Hf2InC MAX phase (P63/mmc), +2.4% uniaxial strain along [1-100] by DFT-PBE → V/N 18.1 Å3/atom
TiHf2S4Se2, sheet by DFT (r2SCAN) → electron affinity χ 5.46 eV
wurtzite CdTe by SevenNet-l3i5 (machine-learned potential) (remark: without LO-TO splitting) → top zone-centre optical mode 133 cm-1 [lab value: CdTe (F-43m): highest zone-centre phonon 141 cm⁻¹ (Raman scattering)]
rock-salt PbTe (Fm-3m), -1.2% uniaxial strain along [001] by DFT-PBEsol → D_calc 8.462 g/cc, mean distance to the closest neighbouring atom 3.176 Å, shortest Pb–X distance (X in the first shell) 3.176 Å, maximum distance from Pb to its first-shell neighbors 3.216 Å, mean lateral strain ε_lat 0.039 % [lab value: unstrained PbTe (Fm-3m): density 8.16 g/cm³ (300 K)]
Cl6 K2 W1 (Fm-3m), +1% biaxial (001) strain at constant perpendicular cell length by DFT (r2SCAN) → N(E) within ~0.2 eV of E_F 1.183 states/eV per atom, ΔE vs. the undeformed cell 0.404 meV/atom, average of the two in-plane principal stresses (tension taken as positive) 0.386 GPa
Co (Fm-3m) by DFT (r2SCAN) → DOS at the Fermi level 0.621 states/eV per atom, ⟨v_F⟩ 5.579 10⁵ m/s, spin polarization P close to the Fermi level -59.02 %, arithmetic mean of the Voigt and Reuss shear moduli 106.2 GPa, aggregate Young's modulus Y (VRH) 272.1 GPa, elastic stiffness constant C11 280.8 GPa [lab value: Young's modulus 199.7 GPa (β (fcc), 298 K), C11 225 GPa (298 K); Co (ε, hexagonal, P63/mmc): shear modulus 76 GPa]
Ge2 O8 Si1 Sn1 (Immm) by rigid-ion Morse (force field) → arithmetic mean of the Voigt and Reuss shear moduli 140.4 GPa, aggregate Young's modulus Y (VRH) 359.0 GPa, highest Γ-point phonon frequency of the simulation cell 967.8 cm-1, relative energy vs. Cmmm ordering -0.599 meV/atom
C3 N5 Zr8 (C2/m), C2/m ordering, 29% unlike pairs by DFT-PBEsol → D_calc 7.135 g/cc, mean distance to the closest neighbouring atom 2.280 Å, a 10.79 Å, b 3.250 Å, c-axis lattice parameter 11.26 Å, β angle of the conventional unit cell 99.89 °
CuGe4Se2Te3 (Cm) by PET-MAD-S 1.6 (machine-learned potential) (remark: without LO-TO splitting) → top zone-centre optical mode 198 cm-1
Ag9 Cu1 In2 Sn4 (Cm) by LAK → N(E) within ~0.4 eV of E_F 0.300 states/eV per atom
C1 Mo1 (P3m1), -1.5% biaxial strain parallel to (0001) by PET-OMat-S (machine-learned potential) → ΔE vs. the undeformed cell 10.07 meV/atom, average of the two in-plane principal stresses (tension taken as positive) -9.159 GPa
rock-salt ScN (Fm-3m) by DFT-PBE → N(E) within ~0.2 eV of E_F 0.020 states/eV per atom, arithmetic mean of the Voigt and Reuss shear moduli 158.9 GPa, aggregate Young's modulus Y (VRH) 377.9 GPa, elastic stiffness constant C11 398.1 GPa, elastic stiffness constant C12 104.8 GPa, elastic stiffness constant C44 167.7 GPa